First-principles data

When Cu4C4N4SeS3 (Cm) is calculated with r2SCAN meta-GGA, the volume is 17.6 Å³/atom.

When LiGaS2 (I-42d) is calculated with DFT (PBEsol) (remark: doubtful), the volume is 20.1 Å³/atom. As measured, LiGaS2 (Pna21) has a volume of 20.01 Å³/atom (diffraction).